{"compound": "Cs4Pb4I3Cl9", "space_group": "Pm", "system": "+2% biaxial strain in the (100) plane", "method": "r2SCAN meta-GGA", "first-shell Pb bond distance (max.) [Å]": 3.461, "(100) out-of-plane strain [%]": -2.090}
{"compound": "B4TaV3", "space_group": "#2", "method": "SevenNet-l3i5 (machine-learned potential)", "formation enthalpy [eV per atom]": -0.80}
{"compound": "MgS6Zn5", "space_group": "#21", "system": "-3% uniaxial strain along [001], other dimensions held", "method": "r2SCAN meta-GGA", "average nearest-neighbour interatomic distance [Å]": 2.320, "minimum distance from Mg to its nearest neighbors [Å]": 2.396, "first-shell Mg bond distance (max.) [Å]": 2.396}
{"compound": "rutile F2Mg", "space_group": "#136", "method": "r2SCAN meta-GGA", "remark": "without LO-TO splitting", "maximum zone-center phonon frequency (no LO-TO splitting) [1/cm]": 518, "experiment": "highest zone-centre phonon 515 cm⁻¹ (polarized Raman scattering at room temperature)"}
{"compound": "C22H10Cl4N2", "space_group": "#2", "system": "at 1.5 GPa", "method": "rVV10", "effective mass of electrons [mₑ]": 1.53}
{"compound": "GaPdPt2Sc4", "space_group": "#166", "method": "r2SCAN meta-GGA", "average DOS within approximately ±0.2 eV of the Fermi level [states/eV per atom]": 0.517}
{"compound": "CoIr2Pt", "space_group": "#99", "system": "spins parallel", "method": "rVV10", "net spin moment [μB/atom]": 0.39}
{"compound": "Lu2TeS", "space_group": "R3m", "method": "r2SCAN meta-GGA", "ρ_calc [g/cm3]": 9.198, "average nearest-neighbour interatomic distance [Å]": 2.755, "cell length a [Å]": 3.913, "lattice parameter c [Å]": 20.81, "shortest distance between lutetium and a neighbouring atom [Å]": 2.640}
{"compound": "MgHgS2", "space_group": "C2/c", "method": "r2SCAN meta-GGA", "formation enthalpy [eV per atom]": -0.90}
{"compound": "Mn2N", "space_group": "#58", "system": "+2% biaxial strain in the (001) plane", "method": "HSE06 hybrid DFT", "net spin moment [μB/atom]": 2.19}
{"compound": "CHfRu3", "space_group": "#221", "system": "+1.6% biaxial strain in the (110) plane", "method": "WC", "V/N [Å^3/atom]": 13.5}
{"compound": "Al4CdP4Se", "space_group": "#160", "method": "SCAN", "theoretical direct gap E_g,dir [eV]": 2.653}